crystal & space group & case & method & remark & valence band maximum below the vacuum level [eV] & expt. \\
\hline
zinc-blende GaSb & F-43m & (110) surface, 8.8 Å film & revPBE & - & 4.49 & ionisation energy 4.91 eV ((110) face) \\
Mo2W2S5Se3 & Cm & two-dimensional crystal, 1 ML & HSE06@PBE & doubtful & 5.61 & - \\
SnGeO4 & I4_1md & (110) facet, 4.7 Å thick film & HSE06@PBE & - & 9.53 & - \\
yttrium(III) selenide (Y2Se3) & - & two-dimensional crystal & HSE06@PBE & - & 7.25 & - \\
WSTe & R3m & two-dimensional crystal, 1 ML & DFT (LDA) & doubtful & 6.01 & - \\
GaIn2Sb3 & Imm2 & (010) facet, 13.8 Å thick film & DFT-PBE & - & 4.43 & - \\
gallium selenide (GaSe) & - & two-dimensional crystal & HSE06@PBE & - & 5.94 & - \\
2H-silicon & - & (11-20) facet, 7.6 Å layer with hydrogen surface passivation & DFT (LDA) & - & 5.02 & - \\
In2CuPS2 & I-4m2 & (100) facet, 8.0 Å thick film & DFT-PBEsol & - & 4.85 & - \\
Bi2Te3 & - & sheet & DFT-PBE & - & 5.45 & - \\
theta-alumina & - & (100) facet, 22.7 Å thick film & HSE06@PBE & - & 8.06 & - \\
germanium monosulfide (GeS) & - & As on the S site (As_S) in a sheet, 1/16 substitution & DFT-HSE06 & - & 4.95 & - \\
Mo2WS6 & - & neutral Mo antisite on the W site (Mo_W) in a sheet, supercell of 36 atoms & DFT-PBEsol & - & 5.91 & - \\
Ga3NO3 & P6_3/m & (0001) facet, 7.8 Å thick film & DFT-PBEsol & - & 5.36 & - \\
4H-tin disulfide & - & two-dimensional crystal, number of layers: 4 & PBEsol+D3 & doubtful & 6.29 & SnS2 (P-3m1): ionisation energy 6.44 eV (single crystal, 300 K, slight surface contamination, possible band bending, XPS) \\
stishovite (silica) & - & (001) facet, 4.0 Å thick film & HSE06@PBE & - & 8.42 & SiO2 (amorphous): ionisation energy 9.4 eV \\
MoWS2Te2 & Cm & two-dimensional crystal, 1 ML & DFT (LDA) & - & 5.32 & - \\
α-platinum dioxide & P-3m1 & two-dimensional crystal, 1 ML & DFT-PBEsol & - & 7.19 & - \\
ZnMgO2 & R-3m & (10-10) facet, 5.3 Å thick film & DFT-PBEsol & - & 4.93 & - \\
BiSbTeSe2 & - & two-dimensional crystal & PW91 & doubtful & 5.39 & - \\
WSeTe & P63mc & sheet, 1 layer & DFT (LDA) & doubtful & 5.76 & - \\
LiP5 & Pna2_1 & (100) facet, 15.8 Å thick film & DFT-PBE & doubtful: the cells may differ in a second way, such as a distortion that only some of them made, so their differences needn't come from the stated change & 4.55 & - \\
wurtzite aluminum phosphide & P6_3mc & (10-10) facet, 16.7 Å thick film & PBE+D3 & - & 5.69 & - \\
ZrHfSe4 & C2/m & two-dimensional crystal, number of layers: 2 & DFT-PBEsol & - & 5.59 & - \\
K2Be2AsP & P-6m2 & (11-20) surface, 5.7 Å film & HSE06@PBE & - & 4.34 & - \\
In4Te2SeS & Cm & two-dimensional crystal, 1 ML & rev-vdW-DF2 & doubtful & 5.39 & - \\
orthorhombic magnesium germanium nitride & Pna2_1 & (010) facet, 16.6 Å thick film & PBE+D3 & - & 5.47 & - \\
Sn2S3Se & Pmc2_1 & two-dimensional crystal, number of layers: 2 & optB88-vdW & doubtful & 6.66 & - \\
AlBN2 & - & (11-20)-oriented slab, around 9 Å thick, {110} surface in the parent cubic setting, substitutional P on the outermost N sites & DFT-PBE & - & 5.32 & - \\
TiSSe & P-3m1 & sheet, 3 layers & PBE+D3(BJ) & doubtful & 5.91 & - \\
Sn & Ia-3 & (110) surface, 5.6 Å film, hydrogen-capped & DFT-PBEsol & - & 4.78 & - \\
AlGa2As3 & Imm2 & (010) facet, 6.0 Å thick film & DFT-r2SCAN & - & 5.50 & - \\